First-principles data

We ran MACE-MPA-0 (machine-learned potential) on β-CuCNS (R3m, no. 160) and found that its V/N is 17.9 Å3/atom. In the lab, CuCNS (Pbca) shows a volume of 16.53 Å³/atom (diffraction).